DFT results

Compound	Symmetry	System	expt.	Functional	Remark	Result
WTiMoS6	-	sheet, +1% uniaxial strain in its plane, at right angles to a shortest lattice vector, other dimensions held	-	GGA-PBE	-	ionization potential 6.12 eV
ZrHf3N4	R-3m	-	-	SevenNet-l3i5 (machine-learned potential)	-	elastic constant C44 147.3 GPa; Poisson's ratio (Hill average) 0.296; longitudinal speed of sound in a polycrystal 5.915 km/s; transverse speed of sound in a polycrystal 3.184 km/s; elastic Debye temperature 464.4 K
lithium indium oxide	P6₃/mmc, hexagonal	-	-	GW (G0W0@PBEsol)	-	theoretical smallest direct gap 3.285 eV
Cu₂InAlO₄	P2/m, monoclinic	-2.4% biaxial strain parallel to (001)	-	GGA-PBE	-	mean electron effective mass 0.52 electron masses
Cs₂Cu₂Cl₃I₃	Cm, monoclinic	-	-	GGA-PBE	-	spin polarisation near the Fermi level -37.36 %
V₂SnGeH₂	Pmm2, orthorhombic	-	-	PET-OMat-S (machine-learned potential)	-	volume 11.7 Å³ per atom
ZrSi3O8	Pm	-	-	MACE-MPA-0 (machine-learned potential)	-	formation energy -2.88 eV per atom
As₂PI	R3̄m, rhombohedral	at 4.5 GPa	-	GGA-PBE	-	volume 21.8 Å³ per atom
simple cubic tin	-	-	Sn (I41/amd): volume = 27.06 Å³/atom (298 K, diffraction)	r2SCAN+D3(BJ)	-	volume 28.0 Å³ per atom
IrCuAl₂	P4/mmm, tetragonal	-	-	MS2	-	density of states within about 0.2 eV of the Fermi level 0.272 states/eV per atom; mean Fermi velocity 7.157 10⁵ m/s
Li₂HfWO₆	P4/m, tetragonal	-	-	GGA-PBEsol	doubtful	hole mass (harmonic mean over directions) 0.539 m_e
VMnFe₄	P6̄m2, hexagonal	+3% biaxial strain parallel to (0001)	-	GGA-PBEsol	doubtful	largest spin moment on one atom 2.934 μB; energy relative to the unstrained cell 22.01 meV/atom; mean in-plane stress, positive in tension 10.06 GPa
K₂LiV₃F₁₂	R3̄m, rhombohedral	-	-	PBE+U	-	lattice constant a 7.505 Å; lattice constant c 17.72 Å
ZrSiC₂	P6₃mc, hexagonal	-	-	LAK	-	hole mass (harmonic mean over directions) 0.327 m_e
LaAgHf2O6	P4/mmm	-	-	MACE-MPA-0 (machine-learned potential)	without LO-TO splitting	highest zone-center phonon frequency 752 cm⁻¹
PtBrCl	Cc, monoclinic	+1% biaxial strain parallel to (010)	-	rev-vdW-DF2	-	energy relative to the unstrained cell 0.708 meV/atom; mean in-plane stress, positive in tension 0.550 GPa